DFT results

Q: What does r²SCAN+rVV10 give for W2NbSe4Te2 (No. 156)?
A: The theoretical energy band gap is 0.0 eV.

Task: estimate the r²SCAN result for ordered HgS0.25Se0.75 (No. 12).
Answer: theoretical energy band gap 0.0 eV

Task: estimate the HSE06 result for chalcopyrite zinc germanium diphosphide (No. 122) (+3% strain applied along the [110] axis).
Answer: theoretical energy band gap 1.8 eV
When unstrained ZnGeP2 (I-42d) is measured, the band gap is 2.0 eV (single crystal, absorption edge and electroreflectance).

Task: estimate the HSE06 result for NdAlSi2 (No. 164) (+0.8% (0001) biaxial strain).
Answer: theoretical energy band gap 0.0 eV

Q: What does DSH give for BeP2 (beryllium diphosphide) (No. 14)?
A: The theoretical energy band gap is 1.8 eV.

Task: estimate the PBEsol result for Ba2IrRhBi2F2 (No. 115).
Answer: theoretical energy band gap 0.0 eV

Task: estimate the EV93 result for Sc4CoAg3 (No. 123) (+3.6% strain applied along the [001] axis).
Answer: theoretical energy band gap 0.0 eV

Q: What does HSE06 give for SrAu2Zn2 (No. 129) (using the SrAu2Al2 cell parameters)?
A: The theoretical energy band gap is 0.0 eV.

Task: estimate the HSE06+D3 result for C10H12N2O8S2 (No. 2) (-1% (001) biaxial strain).
Answer: theoretical energy band gap 5.1 eV

Task: estimate the mBJ result for La2Hf2O5Se2 (I4/mmm).
Answer: theoretical energy band gap 2.5 eV

Task: estimate the r²SCAN result for CuMn2IO6 (No. 146).
Answer: theoretical energy band gap 0.2 eV

Task: estimate the SOGGA result for Zr2HgAl (No. 123).
Answer: theoretical energy band gap 0.0 eV

Q: What does HSE12s give for YTiNi (No. 62)?
A: The theoretical energy band gap is 0.0 eV.

Q: What does SG4 give for Li2BaSiSe4 (No. 121)?
A: The theoretical energy band gap is 1.8 eV.
When it is measured, the band gap is 2.47 eV (tetragonal).

Task: estimate the rev-vdW-DF2 result for CsRbAgSb (No. 11).
Answer: theoretical energy band gap 1.1 eV

Q: What does r²SCAN give for NbW2MoS8 (No. 25)?
A: The theoretical energy band gap is 0.0 eV.